crystal & space group & system & lab value & theory & remark & result \\
\hline
Mg$_{2}$Pt & P6$_{2}$22 & - & - & PW91 & - & DOS within ~0.4 eV of E$_{F}$ 0.339 states/eV per atom \\
NbO$_{6}$Sr$_{2}$Ti & P4/mmm & +1% biaxial strain in the (001) plane, other dimensions held & - & DFT (PBEsol) & - & average nearest-neighbour interatomic distance 2.153 Å; shortest Nb–neighbor distance in the first coordination shell 1.985 Å; maximum first-shell bond length around niobium 2.003 Å \\
ordered In$_{0.25}$Ga$_{0.25}$Al$_{0.5}$P & Cm & - & - & DFT-LDA & - & ΔE$_{f}$ -0.46 eV atom⁻¹ \\
ordered Ge$_{0.5}$Si$_{0.5}$O$_{2}$ & P2 & -0.5% uniaxial strain along [001] & - & r2SCAN meta-GGA & - & lattice constant a 5.533 Å; cell parameter along the b axis 4.957 Å; c 8.549 Å; crystallographic density D$_{x}$ 3.499 g/cc; average nearest-neighbour interatomic distance 1.651 Å; shortest O–neighbor distance in the first coordination shell 1.616 Å \\
cubic lanthanum aluminate & - & +3% uniaxial strain along [110], other dimensions held & - & MACE-MPA-0 (machine-learned potential) & - & E(ε) − E(0) 11.07 meV per atom; axial stress under uniaxial loading (tensile positive) 10.33 GPa \\
AuAlTe2 & R-3m & - & - & PET-OMAD-S (machine-learned potential) & - & lowest zone-center optical phonon frequency (negative if imaginary) 51.10 1/cm \\
AlCu$_{3}$FePd$_{3}$ & P-4m2 & +2.4% biaxial strain in the (001) plane & - & r2SCAN+rVV10 & - & DOS within ~0.2 eV of E$_{F}$ 0.546 states/eV per atom; spin polarisation of the electronic states near the Fermi level -57.81 %; largest local magnetic moment (spin contribution) 3.377 μB \\
CoNiPdPt & Pmmm & - & - & DFT (PBEsol) & - & crystallographic density D$_{x}$ 13.64 g/cc; average nearest-neighbour interatomic distance 2.597 Å; lattice constant a 3.586 Å; cell parameter along the b axis 3.759 Å; c 3.786 Å; mean Co-site bond distance (CN = 12) 2.624 Å \\
ordered SnSe$_{1.2}$Te$_{0.8}$ & P3m1 & - & - & r2SCAN meta-GGA & - & DOS within ~0.4 eV of E$_{F}$ 0.299 states/eV per atom \\
ordered Hf$_{0.5}$Zr$_{0.25}$Ti$_{0.25}$O$_{2}$ & Pmm2 & at 4.5 GPa & - & DFT-LDA & - & m$_{e}$* 2.01 m0 \\
ordered AgIn$_{0.5}$Ga$_{0.5}$Se$_{2}$ & I-4 & -2.4% biaxial strain in the (110) plane & - & DFT (PBEsol) & - & E(ε) − E(0) 7.922 meV per atom; average in-plane stress (σ$_{xx}$ + σ$_{yy}$)/2 (tensile > 0) -1.982 GPa \\
ordered ZnS$_{0.5}$Se$_{0.5}$ & P3m1 & +3% uniaxial strain along [11-20], other dimensions held & - & Stillinger-Weber (force field) & - & E(ε) − E(0) 7.186 meV per atom; axial stress under uniaxial loading (tensile positive) 3.549 GPa \\
Ba3HfTiO7 & I4mm & - & - & PBE0 & - & calculated direct gap E$_{g}$,dir 4.114 eV \\
In$_{5}$Ni$_{6}$Pd & Imm2 & - & - & DFT (PBEsol) & - & DOS within ~0.4 eV of E$_{F}$ 0.598 states/eV per atom \\
titanium diselenide (TiSe$_{2}$) & - & two-dimensional crystal & - & DFT (PBE) & - & lattice constant a 3.539 Å; average nearest-neighbour interatomic distance 2.565 Å; thickness between the outermost atoms 3.102 Å; shortest Ti–neighbor distance in the first coordination shell 2.565 Å; maximum first-shell bond length around titanium 2.565 Å \\
trigonal MgCuO2 & P3m1 & - & - & CHGNet 0.3.0 (machine-learned potential) & - & lowest zone-center optical phonon frequency (negative if imaginary) 68.12 1/cm \\
hexagonal sodium antimonide & - & +3% uniaxial strain along [1-100] & - & DFT (PBEsol) & - & mean transverse normal strain -0.601 % \\
B2 MgAu & Pm-3m & -1.5% biaxial strain in the (111) plane & unstrained MgAu (Pm-3m): volume = 17.31 Å³/atom (diffraction) & revPBE+D3(BJ) & - & cell volume per atom 16.4 Å³ per atom \\
ordered PbZr$_{0.5}$Hf$_{0.5}$O$_{3}$ & P4mm & - & - & DFT (PBE) & - & cell volume per atom 14.7 Å³ per atom \\
SnGe2Si & Cm & Cm order with 50% unlike pairs & - & DFT (PBE) & - & total energy with respect to the Cm configuration with 62% unlike-atom pairs 9.803 meV per atom \\
CsI$_{5}$PbSn & Fmmm & +1% uniaxial strain along [010] & - & revPBE+D3(BJ) & - & calculated direct gap E$_{g}$,dir 1.708 eV \\
FeMnPd & P3m1 & - & - & DFT (PBEsol) & not the ground state; doubtful & DOS within ~0.2 eV of E$_{F}$ 0.890 states/eV per atom; spin polarisation of the electronic states near the Fermi level -13.06 % \\
CsCl-type HgLa & Pm-3m & - & - & DFT (PBE) & - & DOS within ~0.2 eV of E$_{F}$ 1.456 states/eV per atom; average Fermi velocity 3.078 10⁵ m/s; Hill shear modulus 16.19 GPa; Hill Young's modulus E$_{H}$ 43.80 GPa; C11 61.37 GPa; C12 43.76 GPa \\
HfNbSi2O8 & P2 & -1.2% uniaxial strain along [100] & - & DFT (PBE) & - & lattice constant a 5.203 Å; cell parameter along the b axis 5.378 Å; c 5.312 Å; crystallographic density D$_{x}$ 5.722 g/cc; average nearest-neighbour interatomic distance 1.839 Å; shortest Hf–neighbor distance in the first coordination shell 2.058 Å \\
BiMg$_{2}$Rb$_{2}$Sb & P4mm & +2% uniaxial strain along [001] & - & DFT (PBE) & - & lowest zone-center optical phonon frequency (negative if imaginary) 54.49 1/cm \\
Mo$_{3}$S$_{8}$Ta & Imm2 & -0.5% uniaxial strain along [010] & - & vdW-DF-C09 & - & DOS within ~0.4 eV of E$_{F}$ 0.229 states/eV per atom \\
wurtzite GaN & P63mc & - & hole mass = 0.6 m_e (density-of-states) & AM05 & - & orientationally averaged effective hole mass (harmonic average) 0.391 m0 \\
ordered W$_{0.5}$Mo$_{0.5}$S$_{2}$ & P-6m2 & +2.25% biaxial strain in the (0001) plane & - & GFN1-xTB (tight binding) & doubtful: it relaxed to a cell whose proportions differ from the given one's by over 8%; without LO-TO splitting & highest phonon wavenumber at q = 0 (without LO–TO splitting) 429 1/cm \\
L10 iron palladium & P4/mmm & spins alternating (001) planes & - & DFT (PBEsol) & - & cell volume per atom 13.3 Å³ per atom \\
double perovskite LiO$_{6}$ReSr$_{2}$ & Fm-3m & +3% uniaxial strain along [111] & - & r2SCAN meta-GGA & doubtful & orientationally averaged effective hole mass (harmonic average) 1.649 m0 \\
GeSi$_{2}$ & P-3m1 & - & - & Tersoff (force field) & - & cell volume per atom 20.9 Å³ per atom \\
Si$_{4}$VW$_{2}$Zr & Pm & - & - & SevenNet-l3i5 (machine-learned potential) & - & Hill shear modulus 57.35 GPa; Hill Young's modulus E$_{H}$ 156.6 GPa \\